PtHfS3Se, 2D sheet / DFT-r2SCAN (remark: doubtful) / ionization potential 6.42 eV
NbSe2IBr (space group P-1, triclinic), 2D sheet, N = 2 layers / HSE12s / ionization potential 5.79 eV
PbVO3Cl (space group Pnma), (001) surface, 7.1 Å film / DFT-HSE06 / ionization potential 8.19 eV
Cs2TlSb (space group Imm2), (100) surface, 9.2 Å film / r²SCAN+D3(BJ)-ATM+SOC / ionization potential 1.86 eV
(001)-oriented ZrPbO3 surface (space group P2_1/c, monoclinic), 11.3-Å-thick slab / DFT-HSE06 / ionization potential 6.34 eV
Ba2GeO2S2 (space group P21/m), (010) surface, 12.2 Å film / DFT-PBEsol / ionization potential 5.73 eV
(110)-oriented Sn2Pb2SSe3 surface (space group P4mm, tetragonal), 11.9-Å-thick slab / sX-LDA / ionization potential 4.44 eV
(010)-oriented CdSr2TeO6 surface (space group C2/m, monoclinic), 5.7-Å-thick slab / DFT-r2SCAN / ionization potential 5.98 eV
Sn2ZrS2Se4 (space group Cm, monoclinic), 2D sheet, N = 2 layers / HSE06+D3 (remark: doubtful) / ionization potential 6.60 eV
Mo2SSe2Te (space group C2/m), sheet, 2 layers / HSE06+D3 / ionization potential 6.05 eV
AsNbO4 (space group P-1, triclinic), 2D sheet, N = 2 layers / MS-B86bl / ionization potential 6.30 eV
(001)-oriented TlO4Br surface (space group Pnma, orthorhombic), 3.8-Å-thick slab / DFT (LDA) / ionization potential 7.46 eV
(11-20)-oriented wurtzite MgS surface, 18.1-Å-thick slab / DFT-PBEsol / ionization potential 6.52 eV
SiS (space group Cmc2_1, orthorhombic), 2D sheet, N = 4 layers / r²SCAN+D3(BJ) (remark: doubtful: the cells may differ in a second way, such as a distortion that only some of them made, so their differences needn't come from the stated change) / ionization potential 5.05 eV
In2ZrI6 (space group R-3), sheet, 2 layers / DFT-r2SCAN / ionization potential 5.71 eV
AlNaP2Se6, As_P in a sheet, As doping level: 12.5% / HISS / ionization potential 7.15 eV
SbS2 (space group C2/m, monoclinic), 2D sheet, N = 4 layers / HSEsol / ionization potential 5.16 eV
ZrS2 (space group R-3m, rhombohedral), 2D sheet, N = 2 layers / r²SCAN+D3(BJ)-ATM / ionization potential 6.78 eV [experimental value: ZrS2 (P-3m1): ionisation energy 6.9 eV (single crystal, (001) face, photoemission threshold)]
ScOCl (space group Pmmn, orthorhombic), 2D sheet, N = 2 layers / r²SCAN+D3(BJ) / ionization potential 8.70 eV
(11-20)-oriented AlYCO surface (space group R-3m, rhombohedral), 3.4-Å-thick slab / DFT-r2SCAN / ionization potential 3.39 eV
(110)-oriented NiNaO2 surface (space group P2_1/c, monoclinic), 11.7-Å-thick slab / r²SCAN+rVV10 / ionization potential 4.21 eV
FrK2NbO4 (space group I-42m), (100) surface, 13.0 Å film / DFT-r2SCAN / ionization potential 5.64 eV
(11-20)-oriented ZnCdSe2 surface (space group R3m, rhombohedral), 8.3-Å-thick slab / DFT-r2SCAN / ionization potential 6.00 eV
(100)-oriented Al2Ga3InAs6 surface (space group C2, monoclinic), 12.1-Å-thick slab / r²SCAN+D3(BJ)-ATM / ionization potential 5.34 eV